Simulation summary

Calculations on wurtzite aluminum nitride (+2.25% shear strain between [0001] and [1-100]) with PET-OMat-S+D3(BJ) (machine-learned potential) yield a ΔE vs. the undeformed cell of 1.839 meV/atom and a τ of 2.550 GPa. Calculations on MgTlAs (P4/nmm) (on the lattice of MgTlSb) with N12-SX yield a theoretical lowest direct bandgap of 0.216 eV. With r²SCAN, we obtain for silver bismuthate (C2/m) an average distance from the Bi site to its 6 nearest neighbors of 2.144 Å. In experiments on Sc2Te3 (Fddd), the volume is 29.41 Å³/atom (298 K, diffraction). With PBEsol, we obtain for scandium(III) telluride (Immm) an average volume per atom of 29 Å³ per atom. Calculations on Y2HfTi3Ir4 (C222) with r²SCAN+SOC yield an average DOS within approximately ±0.2 eV of the Fermi level of 0.895 states/eV per atom. Calculations on LaAuAs (P3m1) with PBEsol (remark: without LO-TO splitting) yield a highest-frequency Γ mode without LO–TO splitting of 194 cm-1. Experiment gives ZnO (P63mc) a thermal conductivity of 54 W/(m K) (300 K, handbook value), a thermal conductivity of 60 W/(m K) (wurtzite, in the basal plane) and a thermal conductivity of 54 W/(m K) (single crystal, along c, 300 K). With r²SCAN, we obtain for wurtzite ZnO (P63mc) an average lattice thermal conductivity at 300 K of 48.00 W/mK, a κ_L perpendicular to c at 300 K of 45.37 W/mK, a κ_L along the c axis at 300 K of 53.26 W/mK and an average lattice thermal conductivity of the isotopically pure crystal at 300 K of 53.37 W/mK. Calculations on osmium monoboride (I41md) with r²SCAN+D3(BJ)-ATM yield an average DOS within approximately ±0.2 eV of the Fermi level of 0.500 states/eV per atom, an average band velocity magnitude at E_F of 4.150 10⁵ m/s, a polarization-averaged intraband plasma energy of 5.212 eV, a free-carrier plasma energy in the ab plane of 5.336 eV, a Drude plasma energy ħω_p along the c axis of 4.954 eV and a ⟨ρλ⟩ (orientational average) of 9.171 10⁻¹⁶ Ω m². With PBEsol, we obtain for CdGe2SiP4 (Fmm2) an average DOS within approximately ±0.2 eV of the Fermi level of 0.126 states/eV per atom, a Voigt–Reuss–Hill shear modulus of 32.19 GPa, a VRH Young's modulus of 81.56 GPa, a polycrystalline Poisson's ratio ν (Hill average) of 0.267, a longitudinal sound velocity v_l (polycrystalline) of 4.853 km/s and an aggregate shear-wave velocity V_S of 2.737 km/s. Calculations on HfZr2Ru3Fe3Si3 (Imm2) with HSE06 yield an average volume per atom of 14 Å³ per atom. Calculations on Si2CGe (I-42d) (-0.75% biaxial strain in the (001) plane) with r²SCAN yield a strain component in the direction normal to (001) of 0.559 %. With HISS, we obtain for GaAl3N3P (Cm) (+3% biaxial strain in the (010) plane, other dimensions held) (remark: doubtful) a theoretical electronic band gap of 0.6 eV. Calculations on Ga4Se3STe2 (Cm) with LDA yield a hole effective mass m_h* harmonically averaged over directions of 0.366 m0 and an alloy formation enthalpy from the I41md parent compounds Ga2Se2Te and Ga2S2Te of 0.348 meV/atom. With HSE06, we obtain for BaIr (R-3m) (at 6 GPa) (remark: doubtful) a magnetic moment per atom of 0.0 Bohr magnetons per atom. Calculations on Ru2Ga2Ge (P-3m1) with HSE06 yield a lowest optical phonon frequency at Γ (imaginary shown as negative) of 120.7 cm-1. With r²SCAN, we obtain for CeCoGe3 (I4mm) (+0.5% uniaxial strain along [100]) (remark: without LO-TO splitting) a highest-frequency Γ mode without LO–TO splitting of 301 cm-1. Calculations on AgAl2O3Br (Cm) with HSE06 (remark: without LO-TO splitting) yield a highest-frequency Γ mode without LO–TO splitting of 895 cm-1. Calculations on Mg2AuGaSe4 (I-42m) (at 4 GPa) with MN15 yield a theoretical electronic band gap of 3.5 eV. With PBEsol, we obtain for lithium nitride (Pm-3m) (+3% uniaxial strain along [001]) a ΔE vs. the undeformed cell of 3.710 meV/atom and a σ_uniaxial (tensile > 0) of 3.014 GPa. With PBEsol, we obtain for Hf2RuPd (P4/mmm) a ⟨ρλ⟩ (orientational average) of 9.136 10⁻¹⁶ Ω m², an in-plane ρλ product of 10.73 10⁻¹⁶ Ω m², an out-of-plane (c-axis) ρλ product of 7.042 10⁻¹⁶ Ω m², a polycrystalline Poisson's ratio ν (Hill average) of 0.361, a longitudinal sound velocity v_l (polycrystalline) of 4.377 km/s and an aggregate shear-wave velocity V_S of 2.043 km/s. Calculations on Na2CaMgAs2 (P-4m2) with N12 (remark: doubtful) yield a mean electronic dielectric constant ε_∞ of 8.568 and a long-wavelength refractive index n_∞ averaged over polarisation directions of 2.927. Calculations on WSi (P213) with LAK yield an average volume per atom of 15 Å³ per atom. Calculations on MnFeZnAl3 (I4/mmm) with PBEsol+DMFT yield a largest paramagnetic-state d-shell local moment at long times of 1.329 μB, a maximum equal-time d-shell moment of 2.199 μB and a quasiparticle mass enhancement factor m*/m_b of 2.135. With PBEsol, we obtain for Mo2RuAl3 (P63/mmc) (on the lattice of Nb2RuAl3) an average DOS within approximately ±0.4 eV of the Fermi level of 0.572 states/eV per atom.